With r2SCAN+rVV10, we obtain for potassium palladium carbide (K2PdC2) (P-3m1, #164) a calculated Kane energy of the transition across the least direct gap of 2.38 eV.
With DFT-r2SCAN, we obtain for beryllium aluminum telluride (Be2Al2Te5) (Imm2, #44) a volume of 27.9 Å³/atom.
With r2SCAN+rVV10, we obtain for calcium tin telluride (Ca2Sn3Te5) (I4/mmm, #139) a volume of 32.0 Å³/atom.
Calculations on beta-cadmium uranate with DFT-r2SCAN yield an electronic permittivity by r2SCAN of 4.86.
Calculations on niobium nickel phosphide (NbNiP2) (Pnma, #62) with DFT-r2SCAN yield a volume of 14.1 Å³/atom. Measurements on NbNiP2 (Pnma) find a volume of 13.78 Å³/atom (diffraction).
Calculations on strontium niobium tungsten selenide (SrNb2WSe6) (P-6, #174) with r2SCAN+rVV10 yield a net moment of 0.00 μB/atom.
With r2SCAN+rVV10, we obtain for Li8Ta2O5F4 (P2/m, #10) a calculated Kane energy of the transition across the least direct gap of 1.46 eV.
Calculations on Ge(OH)F (P212121) with r2SCAN+D4 yield a net moment of 0.00 μB/atom.
Calculations on HgSb2S4 (C2/m, #12) with DFT-r2SCAN yield an electronic permittivity of 9.22.
Calculations on Li3(N3)2Cl (C2/m, #12) with r2SCAN+rVV10 yield a density of 1.97 g/cm³ and a cohesive energy of 4.07 eV/atom.
With DFT (LDA), we obtain for RbBa3S4 (Pm-3m) a reflectance at 58.4 nm by TDDFT of 10.4 %, a reflectance at 30.4 nm by TDDFT of 0.37 %, a depth of absorption at 58.4 nm by TDDFT of 8.0 nm, a depth of absorption at 30.4 nm by TDDFT of 79.5 nm and a depth of absorption at 30.4 nm over that at 58.4 nm of 10.0.
Calculations on lithium cobalt niobium selenide (LiCoNbSe4) (R3m, #160) with DFT-PBEsol yield a volume of 18.0 Å³/atom.
With DFT-r2SCAN, we obtain for intermetallic TaNbW (I4mm, #107) a calculated band gap of 0.00 eV.
Calculations on yttrium magnesium cobalt germanide (Y4MgCo6Ge6) (Im-3m, #229) with DFT-r2SCAN (remark: the magnetic order is undecided) yield a largest atomic moment of 1.09 μB, a magnetisation of 0.00 T, a size of the spin polarisation at Fermi level of 0.0 % and a lead of parallel spins over the best other order of -31 meV per magnetic atom.
With DFT-PBEsol, we obtain for scandium zirconium carbide (Sc2ZrC2) (R-3m, #166) a product of λ and the phonons' mean square energy of 362 meV² and a logarithmic mean energy of the phonons that couple of 34.8 meV.
With the learned potential PET-MAD, at its own relaxed structure and not DFT's, we obtain for lithium platinum telluride (Li4Pt3Te) (P-62m, #189) a volume in a learned potential, at its own relaxed structure of 17.52 Å³ per atom, a formation energy in a learned potential, at its own relaxed structures of -0.667 eV per atom and an energy above rivals in a learned potential, at its own relaxed structures of 157 meV per atom.